Crystal; Symmetry; Case; Functional; V/N [Å^3/atom]; expt.
PtPd2NiSi4; Pm; -; DFT (PBE); 15; -
anatase titanium(IV) oxide; I41/amd, No. 141; biaxial ε∥ = +0.8%, (100) plane; DFT (PBE); 12; unstrained TiO2 (I41/amd): volume = 12.01 Å³/atom (diffraction)
ScZnAlO4; R3m; -; PET-MAD-S 1.6 (machine-learned potential); 11; -
SnSSe; C2, No. 5; C2-type ordering; r2SCAN meta-GGA; 31; -
SnCdS2; R3m, No. 160; -1.5% uniaxial strain parallel to [1-100]; DFT-LDA; 25; -
CoFe7; Im-3m, No. 229; biaxial ε∥ = -1%, (001) plane; DFT (PBEsol); 11; -
AlY5P6; P-6m2, No. 187; -; PET-MAD-S 1.6+D3(BJ) (machine-learned potential); 27; -
InGaAsP; Cm; -2% biaxial strain in the (010) plane; WC; 24; -